Calculated properties

compound  space group  system  functional  remark  result  observed
RhAsTe  Pmn2₁  -  r2SCAN  -  volume per atom 21 Å3/atom  -
ScCrV₂O₆  Ibca  -  r2SCAN+U  the magnetic order is undecided  largest local moment 2.46 Bohr magnetons; magnetization 0.33 T; min(E_non-FM) − E_FM -2 meV per magnetic atom  -
Li6GdAg3  Imma  -  a learned potential, on a structure that the potential relaxed and DFT didn't  -  V_MLIP (MLIP-relaxed geometry, not DFT-relaxed) 18.47 Å3/atom; energy of formation ΔE_f from a machine-learned interatomic potential at the geometry optimized with that potential rather than DFT -0.060 eV per atom; machine-learned force field energy above the hull of competing phases (MLFF-optimised geometry, not optimised by DFT) 60 meV per atom  -
BaPa₂O₆  R32  -  r2SCAN  -  calculated band gap 3.4 eV  -
VW2CrB6  Amm2  -  r2SCAN  -  magnetic moment per atom 0.0 μB per atom  -
open-framework Si (Si24)  Cmcm  -  an optimally tuned hybrid  -  calculated band gap 1.0 eV  band gap 1.3 eV (Si24, orthorhombic, direct, approximate value)
NaNi₂TeO₆  C2  -  r2SCAN+U  -  largest local moment 1.69 Bohr magnetons; magnetization 0.00 T; min(E_non-FM) − E_FM -2 meV per magnetic atom  -
LaMn12B6  R-3m  double counting: fixed, kelvin: 600  PBEsol+DMFT at 600 K with a fixed double counting, paramagnetic  -  calculated paramagnetic-phase band gap from dynamical mean-field theory 0.0 eV; DMFT quasiparticle mass enhancement m*/m_b 1.8; electronic specific heat coefficient γ per formula unit from dynamical mean-field theory 94.2 mJ/(mol K²); largest long-lived local moment along one axis in paramagnetic DMFT 0.8 Bohr magnetons; largest instantaneous local magnetic moment along one axis from DMFT 2.15 Bohr magnetons  -
Ce₄B₇C₉  Pmm2  -  r2SCAN  -  theoretical density 5.66 g/cm3; decomposition energy (negative if stable) 48 meV per atom; crystal binding energy relative to isolated atoms 6.82 eV per atom; density of states at the Fermi level 0.32 per eV per atom  -
La₂Cu₂I  P6₃/mmc  -  PBE  -  theoretical density 6.30 g/cm3; crystal binding energy relative to isolated atoms 3.96 eV per atom; density of states at the Fermi level 0.73 per eV per atom  -
VCr4Al2C3  R-3m  no spin  r2SCAN  -  theoretical density 5.49 g/cm3; crystal binding energy relative to isolated atoms 5.01 eV per atom; density of states at the Fermi level 0.80 per eV per atom  -
Ruddlesden-Popper Ba₂SnO₄  -  -  r2SCAN+rVV10  -  volume per atom 16 Å3/atom  volume 16.17 Å³/atom (diffraction)
Rb₂TiTeS₂  Cmcm  -  DD-r2SCANH with spin-orbit coupling  -  smallest vertical gap relative to the band gap E_g, both from DD-r2SCANH 0.00 eV  -
K₂HgO₂  I4/mmm  -  HSE06  -  calculated direct band gap 3.71 eV  -
Li₂Y₂MoO₅  P-1  -  r2SCAN  -  formation energy per atom -2.6 eV per atom  -
Mn₂TlAsTe  I4mm  -  HSE06  -  calculated band gap 1.3 eV  -